Computed values

formula  space group  system  method  calculated smallest direct gap [eV]  measured
cubic cesium tin(IV) iodide  Fm-3m, No. 225  -1% biaxial strain in the (110) plane  PBE  0.209  -
Sc2InN3  I4/mmm  -1.5% biaxial strain in the (001) plane, other dimensions held  HSE03  1.403  -
tetragonal Ga2AlSb3  I-4m2, No. 119  -  RPBE+D3  0.540  -
ordered Hf0.5Zr0.5S2  -  nanosheet, +1.5% biaxial strain in its plane  PBE0@PBE  3.113  -
Sr2GaTaO6  Fm-3m  -  HSE06@PBE  5.866  -
rhombohedral Ba2OTe  R-3m, No. 166  -0.75% biaxial strain in the (11-20) plane  HSE06@PBE  2.361  unstrained Ba2OTe (P4/nmm): optical gap = 3.0 eV (approximate value)
orthorhombic ordered Sn0.5Ge0.5Se  Pmc2_1, No. 26  +1% biaxial strain in the (001) plane  HSE06@PBE  1.401  -
ZrSe2  P42/nmc  -  HSE06@PBE  1.466  ZrSe2 (P-3m1): smallest direct gap = 1.61 eV
orthorhombic ordered GeS0.5Se0.5  Pmn2_1, No. 31  +1.6% biaxial strain in the (010) plane  PBE0@PBE  2.361  unstrained GeS0.5Se0.5 (alloy, Pnma): smallest direct gap = 1.38 eV (polarised absorption and photoreflectance)
33R-SiC  R3m  +1.6% uniaxial strain along [0001], other dimensions held  GFN1-xTB (tight binding)  3.021  unstrained SiC (3C, F-43m): smallest direct gap = 6.0 eV (298 K)
t-hafnium oxide  -  -  LDA  4.628  HfO2 (monoclinic, P21/c): smallest direct gap = 5.61 eV (powder, 300 K, diffuse reflectance)
monoclinic TlGaSTe  Pm, No. 6  -  HSE06@PBE  0.843  -
trigonal Hf2ZrS5Se  P3m1, No. 156  +1.5% biaxial strain in the (0001) plane, other dimensions held  HSE06@PBE  2.243  -
bismuth telluride  -  nanosheet  HSE06  1.771  -
gallium telluride  -  nanosheet  LDA  2.048  -
rutile titanium dioxide  P4_2/mnm, No. 136  -  PBE  1.833  smallest direct gap = 3.2 eV (rutile)